Simulation summary

We ran DFT-PBEsol on SnCO4 (space group I-4) (-1.2% biaxial strain in the (001) plane) and found that its theoretical band gap is 2.52 eV.
When monoclinic CdSnGe2O7 (space group No. 5) (-2% uniaxial deformation along [100]) is calculated with HSE06@PBE, the theoretical band gap is 3.62 eV.
When hexagonal WHfMo2S8 (space group No. 187) is calculated with GFN1-xTB (tight binding) (remark: doubtful: it relaxed to a cell whose proportions differ from the given one's by over 8%), the lowest optical phonon at the zone centre (negative if imaginary) is 13.83 cm⁻¹.
We ran DFT-PBEsol on rhombohedral Hg4S2SeTe (space group No. 160) and found that its formation energy is -0.24 eV/atom.
We ran PET-MAD-S 1.6 (machine-learned potential) on monoclinic Ge9Si7 (space group No. 6) and found that its volume is 21.6 Å³/atom.
We ran DFT (LDA) on GeSi3 (space group R3m) and found that its lowest optical phonon at the zone centre (negative if imaginary) is 95.32 cm⁻¹.
When MgZrO3 (space group Cm) is calculated with DFT-r2SCAN, the volume is 12.1 Å³/atom.
When rhombohedral Ni3Au3Sn2 (space group No. 166) ((11-20) biaxial strain, ε = -0.75%) is calculated with DFT-PBEsol, the volume is 15.8 Å³/atom.
We ran GW (G0W0 from PBE) on wurtzite SiC (-1% uniaxial deformation along [0001]) and found that its theoretical smallest direct gap is 4.876 eV. Experiment gives unstrained SiC (3C, F-43m) a smallest direct gap of 6.0 eV (298 K).
We ran CHGNet 0.3.0 (machine-learned potential) on paraelectric LiTaO3 (-1% uniaxial deformation along [0001]) and found that its volume is 11.0 Å³/atom. When unstrained LiTaO3 (R3c) is measured, the volume is 10.56 Å³/atom (diffraction).
When chalcopyrite LiInTe2 is calculated with DFT-PBEsol, the formation energy is -0.58 eV/atom.
We ran DFT-r2SCAN on double perovskite ScBa2TaO6 (space group Fm-3m) (P4/mmm order with 100% unlike pairs) and found that its volume is 14.0 Å³/atom.
We ran DFT-PBEsol on Sc2InAl3N6 (space group Amm2) (+1% biaxial strain in the (001) plane) and found that its theoretical smallest direct gap is 0.813 eV.
We ran DFT-PBE on cubic CaRuO3 (space group Pm-3m) (at 2.5 GPa) and found that its volume is 12.0 Å³/atom. As measured, CaRuO3 (Pnma) at ambient pressure has a volume of 11.29 Å³/atom (diffraction).
When tetragonal ZrSi3O8 (space group No. 115) is calculated with DFT-r2SCAN, the electron effective mass is 0.73 m_e.
When cubic PtMg2 (space group No. 225) is calculated with DFT-PBEsol, the density is 6.741 g/cm³, the mean distance to the nearest neighbour is 2.691 Å, the lattice constant a is 6.216 Å and the mean distance from the Mg site to its 4 nearest neighbours is 2.691 Å.